{"compound": "Pb2SnCd2S5", "space_group": "R3m", "method": "LDA", "ΔH_f [eV atom⁻¹]": -0.57}
{"compound": "thortveitite-type In₂Ge₂O₇", "system": "-0.5% uniaxial strain along [001]", "method": "PBE", "calculated E_g^dir [eV]": 1.987, "observed": "unstrained In2Ge2O7 (C2/m): band gap = 4.43 eV"}
{"compound": "ordered PbSnTe₀.₅S₀.₅Se", "space_group": "P4/mmm, #123", "system": "-0.75% biaxial strain in the (100) plane", "method": "PBEsol", "cell volume per atom [A^3/atom]": 27.8}
{"compound": "MgZnCl4", "space_group": "C2/m", "system": "-0.8% biaxial strain in the (100) plane", "method": "MACE-MPA-0+D3(BJ) (machine-learned potential)", "energy relative to the unstrained structure [meV/atom]": 0.861, "⟨σ_∥⟩ (tension positive) [GPa]": -0.802}
{"compound": "GaAl3As4", "space_group": "Amm2", "method": "PBEsol", "d_max from As to its first coordination shell [angstrom]": 2.460}
{"compound": "Ti₈CN₃", "space_group": "P2/m, #10", "system": "+4.5% uniaxial strain along [010]", "method": "PET-MAD-S 1.6 (machine-learned potential)", "cell volume per atom [A^3/atom]": 12.8}
{"compound": "Au₂SO₄", "space_group": "Fddd, #70", "method": "LDA", "calculated E_g^dir [eV]": 1.186}
{"compound": "YNbO₄ (yttrium niobium oxide)", "space_group": "P4̄m2, #115", "method": "r2SCAN", "remark": "doubtful", "electron band mass [m_0]": 0.69}
{"compound": "GeSiC2", "space_group": "P3m1", "system": "P3m1 order with 25% unlike pairs", "method": "PET-MAD-S 1.6 (machine-learned potential)", "cell volume per atom [A^3/atom]": 11.1}
{"compound": "GaAl4P4As", "space_group": "R3m", "system": "at 6 GPa", "method": "HSE06+D3(BJ)", "calculated E_g^dir [eV]": 3.004}
{"compound": "Hf₃TaC₄ (hafnium tantalum carbide)", "space_group": "Pm3̄m, #221", "method": "PBE", "density of states within about 0.2 eV of the Fermi energy [states/eV per atom]": 0.179}
{"compound": "AlTiGeN", "space_group": "P6̄m2, #187", "method": "r2SCAN", "remark": "doubtful: the k-mesh, or the interpolation on it, may be too coarse", "density of states within about 0.2 eV of the Fermi energy [states/eV per atom]": 0.318}
{"compound": "W4S3Se4Te", "space_group": "Cm", "system": "+1.6% uniaxial strain along [010], other dimensions held", "method": "rev-vdW-DF2", "calculated band gap [eV]": 0.84}
{"compound": "K₂PbSnO₃ (potassium lead tin oxide)", "space_group": "C2, #5", "system": "+2% biaxial strain in the (001) plane", "method": "PBEsol", "cell volume per atom [A^3/atom]": 21.5}
{"compound": "ordered Mg₀.₅Cd₀.₅Cl₂", "system": "2D sheet, +0.75% biaxial strain in its plane", "method": "HSE06@PBE", "IP [eV]": 8.89}
{"compound": "BaPbSn₂O₆ (barium lead tin oxide)", "space_group": "P4/mmm, #123", "method": "PBE", "lowest zone-center optical phonon frequency (negative if imaginary) [cm⁻¹]": -81.39}
{"compound": "Al2B2N2AsP", "space_group": "P-6m2", "system": "+2.4% shear strain between [11-20] and [0001]", "method": "PBE+D3(BJ)", "average nearest-neighbour interatomic distance [angstrom]": 1.851, "minimum distance from As to its nearest neighbors [angstrom]": 1.851, "d_max from As to its first coordination shell [angstrom]": 1.851}
{"compound": "W3NbS4Se4", "space_group": "P-6m2", "method": "PBE+D3(BJ)", "remark": "doubtful", "density of states within about 0.4 eV of the Fermi energy [states/eV per atom]": 0.228}
{"compound": "Cu2FeO2F", "space_group": "P-3m1", "method": "PBE+U", "magnetization M [μ_B/atom]": 0.82}
{"compound": "VMnAlC", "space_group": "P3m1", "system": "P3m1 order with 33% unlike pairs", "method": "PBE", "cell volume per atom [A^3/atom]": 11.6}
{"compound": "zinc-blende Si₀.₅Ge₀.₅", "method": "r2SCAN", "cell volume per atom [A^3/atom]": 21.3}
{"compound": "Lu₂O₃ (lutetium oxide)", "space_group": "R3̄c, #167", "method": "PBEsol", "electron band mass [m_0]": 0.38}
{"compound": "ordered PbSe₀.₅Te₀.₅", "system": "2D sheet", "method": "LDA", "hole effective mass m_h* harmonically averaged over directions [m_0]": 0.134}
{"compound": "intermetallic V₂ZnAl", "space_group": "P4/mmm, #123", "method": "SevenNet-l3i5 (machine-learned potential)", "c44 [GPa]": 90.33, "VRH Poisson's ratio": 0.390, "polycrystalline longitudinal sound velocity [km/s]": 6.153, "transverse wave speed c_T in a polycrystalline solid [km/s]": 2.617, "Debye temperature Θ_D from the average sound velocity [K]": 364.3}
{"compound": "Pd₂CoNiGe₂ (palladium cobalt nickel germanide)", "space_group": "P6̄m2, #187", "method": "optB86b-vdW", "remark": "doubtful: it includes the strain energy of another functional's geometry", "ΔH_f [eV atom⁻¹]": -0.29}
{"compound": "ZnO", "space_group": "P42/mnm", "method": "PET-OMat-S (machine-learned potential)", "remark": "without LO-TO splitting", "highest-frequency Γ mode without LO–TO splitting [cm⁻¹]": 553, "observed": "ZnO (P63mc): highest zone-centre phonon = 552 cm⁻¹ (the silent B1 mode, at 10 K, by inelastic neutron scattering, on a single crystal)"}
{"compound": "SnS (tin sulfide)", "space_group": "P6₃mc, #186", "system": "on the lattice of PbS", "method": "r²SCAN+rVV10", "remark": "without LO-TO splitting", "highest-frequency Γ mode without LO–TO splitting [cm⁻¹]": 247}
{"compound": "VTaSe4", "space_group": "P-6m2", "system": "+0.8% biaxial strain in the (0001) plane", "method": "PBE+D3(BJ)", "density of states within about 0.2 eV of the Fermi energy [states/eV per atom]": 0.632, "spin polarisation near the Fermi level [%]": -23.93, "largest atomic spin magnetic moment [Bohr magnetons]": 0.851, "energy relative to the unstrained structure [meV/atom]": 1.412, "⟨σ_∥⟩ (tension positive) [GPa]": 1.577}
{"compound": "intermetallic Au₃NiCu₄Sn₄", "space_group": "Amm2, #38", "method": "r2SCAN", "density of states within about 0.4 eV of the Fermi energy [states/eV per atom]": 0.306}
{"compound": "intermetallic CoCu", "space_group": "Imma, #74", "method": "PBE", "remark": "doubtful: it includes the strain energy of another functional's geometry", "ΔH_f [eV atom⁻¹]": 0.16}
{"compound": "CaCl₂ (calcium chloride)", "space_group": "Fm3̄m, #225", "system": "+3.38% shear strain between [110] and [001]", "method": "revPBE", "energy relative to the unstrained structure [meV/atom]": 0.457, "shearing stress [GPa]": 0.127}
{"compound": "KScIrO₄ (potassium scandium iridium oxide)", "space_group": "I4mm, #107", "method": "PBE", "remark": "doubtful: it includes the strain energy of another functional's geometry", "ΔH_f [eV atom⁻¹]": -1.57}